First-principles data

orthorhombic CrSBr [Pmmn], alternating spin-up and spin-down (010) planes by GGA-PBEsol -> magnetic moment 0.0 μB per atom; vs measured: CrSBr (orthorhombic layered van der Waals, Pmmn): saturation moment per atom 0.9167 μB (single crystal, in a saturating field, magnetization)
rhombohedral LaFeO₃ [R3m] by r²SCAN -> magnetic moment 0.0 μB per atom; vs measured: LaFeO3 (orthorhombic perovskite, Pnma): saturation moment per atom 0.0088 μB (single crystal, in a saturating field, weak ferromagnetic moment of canted antiferromagnet)
Cs4LiFeBr8 [P4/mmm], +4.5% biaxial strain in the (001) plane, other dimensions held by GGA-PBEsol -> magnetic moment 0.2 μB per atom
rhombohedral Fe₃SO₆ [R3] by r²SCAN -> magnetic moment 0.4 μB per atom
rhombohedral CoFe [R3̄m], at 7.5 gigapascals by r²SCAN -> magnetic moment 2.2 μB per atom; vs measured: CoFe (Pm-3m) at ambient pressure: saturation moment per atom 2.4 μB (nearly complete atomic order)
trigonal EuMg₂Sb₂ [P3̄m1], using the CaMg₂Sb₂ cell parameters by GGA-PBE -> magnetic moment 1.4 μB per atom; vs measured: unstrained EuMg2Sb2 (trigonal CaAl2Si2-type, P-3m1): saturation moment per atom 1.4 μB (single crystal, in a saturating field, 1.8 K, isothermal magnetization up to 5.5 T)
double perovskite Ba₂CaOsO₆, at 3 gigapascals by RPBE -> magnetic moment 0.2 μB per atom
monoclinic CsYCoF₆ [P2₁/m] by PBE+U -> magnetic moment 0.3 μB per atom
tetragonal MnCo₂Pd [P4mm] by r²SCAN -> magnetic moment 2.0 μB per atom
orthorhombic LaCoO₃ [Imma] by WC -> magnetic moment 0.2 μB per atom; vs measured: LaCoO3 (phase not stated): saturation moment per atom 0.14 μB (epitaxial film under tensile strain)
orthorhombic AuFeOTe [Cmme] by HSE06 -> magnetic moment 0.0 μB per atom
V4HgO10 [C2/m] by r²SCAN -> magnetic moment 0.1 μB per atom
spinel MgCr₂S₄ by GGA-PBEsol -> magnetic moment 0.9 μB per atom
rhombohedral Co₃Sn₂S₂ [R3̄m], spin-polarized, FM by GGA-PBEsol -> magnetic moment 0.1 μB per atom; vs measured: Co3Sn2S2 (R-3m): saturation moment per atom 0.1314 μB (single crystal, magnetisation)
Mn6BP [C2] by GGA-PBE -> magnetic moment 0.0 μB per atom
hexagonal TiReS₄ [P6̄m2], using the WReS₄ cell parameters by r²SCAN -> magnetic moment 0.1 μB per atom